Computed values

orthorhombic AuLa(010) surface in Cmcm (22.7 Å slab) was studied in GGA-PBEsol, where its average DOS within approximately ±0.2 eV of the Fermi level equals 0.868 states/eV per atom.
The (110) surface of AlSb in F-43m (6.6 Å film) was studied in SCAN, where its CBM depth below vacuum equals 4.90 eV. Experiment gives the (110) surface of AlSb (F-43m) an electron affinity of 3.6 eV ((110) face, photoelectric threshold minus the band gap).
TaNb2V3N6 in Amm2 was studied in r2SCAN+rVV10 (remark: doubtful: it includes the strain energy of another functional's geometry), where its ΔE_mix vs. P-62m TaNb₅N₆ and P-62m TaV₅N₆ equals 28.74 meV per atom.
Within HSE, a two-dimensional crystal of monoclinic Bi₄Sb₂Te₉ in C2/m (number of layers: 1) is found to have a calculated E_gap of 1.14 eV.
orthorhombic SnGeO₄(010) surface in Cmmm (6.6 Å slab) was studied in RPBE, where its CBM depth below vacuum equals 6.10 eV.
Within HSE06@PBE, the (001) surface of Si in C2/m (11.1 Å film, hydrogen-capped) is found to have a valence band maximum below the vacuum level of 5.37 eV.
monoclinic TiVSi₄ in C2/m was studied in r²SCAN, where its average DOS within approximately ±0.4 eV of the Fermi level equals 0.402 states/eV per atom.
The (101) surface of SrCo2Ge2 in I4/mmm (7.5 Å film) was studied in GGA-PBEsol (remark: doubtful), where its average DOS within approximately ±0.2 eV of the Fermi level equals 0.466 states/eV per atom.
Within PBEsol+D3, a neutral Hᵢ center in trigonal selenium (vs. pure elements, 27 atoms/cell) (remark: doubtful: it includes the strain energy of another functional's geometry) is found to have a formation energy E_f of 0.55 eV.
rhombohedral CdPbSeTe in R3m was studied in SevenNet-0 (machine-learned potential), where its bulk modulus B_0 equals 44 GPa.
Within GGA-PBEsol, a neutral Vac_Pt center in face-centered cubic platinum (vs. pure elements, 27 atoms/cell) (remark: doubtful: it includes the strain energy of another functional's geometry) is found to have a formation energy E_f of 1.41 eV. Measurements on Pt (Fm-3m) find a vacancy formation energy of 30 kcal/mol (average of experimental values).
Within PBE+D3(BJ), a Sb_Se center in hexagonal In₂SeS in P-6m2 (x_Sb = 12.5%) is found to have a lattice parameter a of 3.944 Å and a change in average atomic volume of 1.351 %.
monoclinic NbAlN₂Br₂ in Pm was studied in PBE+D3(BJ), where its ε_s equals 16.8.
Within GGA-PBE, a N_Se center in hexagonal MoSeTe in P-6m2 (1/8 substitution) (remark: doubtful: the moment doesn't fit the electron count, so bands are partly filled on this k-mesh) is found to have a net μ_spin per cell of 0.718 μB and a largest atomic spin magnetic moment of 0.141 μB.
monoclinic SnC₃Si₈ in Cm was studied in DFT-LDA, where its average DOS within approximately ±0.4 eV of the Fermi level equals 0.152 states/eV per atom.
A (001)-oriented slab of silica (SiO₂) (thickness of about 9 Å, with substitution of the outermost O by Se) was studied in HSEsol, where its valence band maximum below the vacuum level equals 7.24 eV.
A sheet of WSSe in P-3m1 (2 layers) was studied in PBE+D3(BJ), where its effective mass of electrons equals 0.57 m_e.
A Bi_Pb center (site 2 of 2) in tetragonal PZT 50/50 (Pb₂ZrTiO₆) in P4mm (1/8 substitution) was studied in GGA-PBE, where its calculated HOMO-LUMO gap equals 0.000 eV.
Within PBE+D3(BJ), P substituting for Se (next to 3 Nb) in NbWSe2Te2 in P3m1 (1 in 8) is found to have a ΔE_sub of 1.15 eV.
Within PET-OMat-S+D3(BJ) (machine-learned potential), a sheet of Mg2CaCl6 in C2/m (1 layer) is found to have a formation energy from the elements of -2.26 eV/atom.
An As_Te center (3-fold site) in a sheet of GeIn₂Te₄ (1/16 substitution) was studied in GGA-PBEsol, where its average DOS within approximately ±0.4 eV of the Fermi level equals 0.319 states/eV per atom.
Within PET-OMat-S (machine-learned potential), trigonal Ca₃Zn₆As₃Bi₂P in P31m is found to have a V/N of 23.3 Å3/atom.
germanium disulfide-II(110) surface (9.8 Å slab) was studied in rev-vdW-DF2 (remark: doubtful: it includes the strain energy of another functional's geometry), where its surface energy per unit area equals 0.70 J m-2.
Within GGA-PBEsol, the (001) surface of NiAl2 in Immm (4.0 Å film) is found to have a work function Φ of 4.18 eV.